{"compound": "orthorhombic BaBr2", "space_group": "Pnma", "method": "r²SCAN-L", "a-axis length [Å]": 8.287, "b-axis lattice constant [Å]": 4.971, "lattice parameter c [Å]": 9.954, "expt.": "a = 8.276, b = 4.956, c = 9.919 Å (quoted from Brackett et al., on the paper's own axes)"}
{"compound": "orthorhombic V2C", "method": "AM05", "longitudinal acoustic velocity (v_L) [km/s]": 8.56, "v_T [km/s]": 4.68, "Debye temperature T_D [K]": 707, "expt.": "VC0.5 (alloy, orthorhombic, Pbcn): Debye temperature = 490 K (calorimetric)"}
{"compound": "PtCe", "space_group": "Cmcm", "method": "DFT-PBEsol", "net magnetization [μB per atom]": 0.20}
{"compound": "SrAl2O4", "space_group": "P21", "method": "DFT-PBEsol", "a-axis length [Å]": 5.162, "b-axis lattice constant [Å]": 8.793, "lattice parameter c [Å]": 8.421, "lattice parameter β [°]": 93.60, "expt.": "a = 8.444, b = 8.822, c = 5.16 Å (298 K, powder diffraction, on the paper's own axes)"}